DFT results

AlB3N4 [Pm], +2% uniaxial strain along [100] by HSE06@PBE => calculated direct band gap 5.053 eV
K4SnO4 [P-1], -1% biaxial strain in the (001) plane by HSE06@PBE => calculated direct band gap 4.179 eV
alpha-tin monoselenide [Pnma, #62], sheared by +3.6% between the [001] and [100] axes by GW (G0W0 from PBE) => calculated direct band gap 1.120 eV [experiment: unstrained SnSe (orthorhombic (GeS-type, Pnma)): smallest direct gap = 1.07 eV (single crystal, 20 K, photoreflectance)]
rhombohedral GaAlO3 [R3c, #161] by GW (G0W0 from PBE) => calculated direct band gap 5.811 eV [experiment: GaAlO3 (alloy, R-3c): band gap = 6.45 eV (film, XPS energy-loss onset)]
GeSe2 [Ibam] by r²SCAN+D3(BJ) => calculated direct band gap 1.329 eV [experiment: GeSe2 (P21/c): band gap = 2.5 eV (crystalline)]
rhombohedral CdZnSe2 [R3m, #160], biaxial ε∥ = +1%, (0001) plane by HSE06@PBE => calculated direct band gap 1.685 eV [experiment: unstrained CdZnSe2 (alloy, F-43m): band gap = 2.1 eV (experimental value quoted from Adachi's 2009 compilation)]
monoclinic Sr2HfPbO6 [C2/m, #12] by r2SCAN meta-GGA => calculated direct band gap 2.769 eV
Zn2Cd4SeTe5 [Pmm2] by revPBE => calculated direct band gap 0.877 eV